Computed values

EAM (force field) predicts that W3Mo4 (space group Fmm2) (-1.6% uniaxial strain along [001]) has an average volume per atom of 16 Å³ per atom. TM gives Ca2HgO3 (space group Immm, no. 71) an average volume per atom of 14 Å³ per atom. DFT (PBEsol) gives Ti4FeRh (space group P4/mmm, no. 123) an average volume per atom of 14 Å³ per atom. DFT (LDA) gives Rb3TaSeTe3 (space group R3m, no. 160) an average volume per atom of 37 Å³ per atom. MACE-MPA-0 (machine-learned potential) gives Sr2Rh4NiP3 (space group P-4m2, no. 115) an average volume per atom of 17 Å³ per atom. PET-OMat-S (machine-learned potential) gives TaRu2CrN4 (space group R3m, no. 160) an average volume per atom of 10 Å³ per atom. DFT (PBEsol) predicts that CdSnF6 (space group R-3, no. 148) (remark: doubtful) has an average volume per atom of 15 Å³ per atom. Experimentally, it has a volume of 15.06 Å³/atom (diffraction). BEEF-vdW gives TiPt7 (space group I4/mmm, no. 139) (+1% biaxial strain in the (001) plane) an average volume per atom of 16 Å³ per atom. DFT (LDA) predicts that CsZn4P2As (space group P4/mmm, no. 123) has an average volume per atom of 20 Å³ per atom. MACE-MPA-0 (machine-learned potential) predicts that beta-Li3TaO4 (space group C2/c) has an average volume per atom of 10 Å³ per atom. Experimentally, it has a volume of 9.39 Å³/atom (diffraction). DFT (r2SCAN) predicts that Zn4S3Te (space group R3m) (at 2 GPa) has an average volume per atom of 21 Å³ per atom. rev-vdW-DF2 gives H4CoO2F2 (space group C2/m) an average volume per atom of 8 Å³ per atom. PET-OMat-S (machine-learned potential) predicts that TaRh2Co (space group Ama2) has an average volume per atom of 14 Å³ per atom. DFT (r2SCAN) gives Y2CrMoCSi2 (space group Cm, no. 8) an average volume per atom of 17 Å³ per atom. DFT (r2SCAN) predicts that MgB2GeO6 (space group R-3) has an average volume per atom of 9 Å³ per atom. DFT (PBEsol) gives Mo3Co3Ni2 (space group Pmm2, no. 25) an average volume per atom of 12 Å³ per atom. hybrid DFT (HSE06) predicts that Pb3CdSe4 (space group I4/mmm) (at 4 GPa) has an average volume per atom of 26 Å³ per atom. rev-vdW-DF2 gives NbPt2S4Se2 (space group C2/m, no. 12) (at 3 GPa) an average volume per atom of 19 Å³ per atom. DFT (r2SCAN) predicts that FeCoSi (space group Pnma, no. 62) (at 2.5 GPa) (remark: doubtful) has an average volume per atom of 11 Å³ per atom. r2SCAN+D3(BJ) predicts that C10H12P2O4 (space group P-1, no. 2) has an average volume per atom of 10 Å³ per atom. BEEF-vdW predicts that WCo2Ni (space group P4/mmm) (+1.2% uniaxial strain along [001]) has an average volume per atom of 12 Å³ per atom. hybrid DFT (HSE06) predicts that Cs2YScO4 (space group P-3m1, no. 164) has an average volume per atom of 17 Å³ per atom. DFT (r2SCAN) predicts that Nb2Cr3N5 (space group P-6m2, no. 187) has an average volume per atom of 9 Å³ per atom. DFT (r2SCAN) gives SbAlPAs (space group Cm, no. 8) an average volume per atom of 24 Å³ per atom. MACE-MPA-0 (machine-learned potential) predicts that ZrNi2Si2 (space group I4/mmm, no. 139) (-1% biaxial strain in the (100) plane) has an average volume per atom of 14 Å³ per atom. Measurements on unstrained ZrNi2Si2 (I4/mmm) find a volume of 13.61 Å³/atom (diffraction). DFT (PBEsol) gives AlZr5C6 (space group C2/m, no. 12) an average volume per atom of 12 Å³ per atom. DFT (PBEsol) predicts that BaAu (space group Pnma) has an average volume per atom of 32 Å³ per atom. Experimentally, it has a volume of 32.83 Å³/atom (diffraction). DFT (r2SCAN) gives Mg4S2SeTe (space group P-4m2, no. 115) an average volume per atom of 26 Å³ per atom. rev-vdW-DF2 predicts that Na2AsGeH (space group P21/m) has an average volume per atom of 20 Å³ per atom. DFT (PBEsol) gives Co4PtPd2Ni3 (space group P4mm) (at 20 GPa) an average volume per atom of 11 Å³ per atom. DFT (r2SCAN) predicts that Ta3HfO8 (space group Cmmm, no. 65) has an average volume per atom of 10 Å³ per atom. HSE06+D3(BJ) gives V2TiMoS8 (space group Pmm2, no. 25) an average volume per atom of 17 Å³ per atom.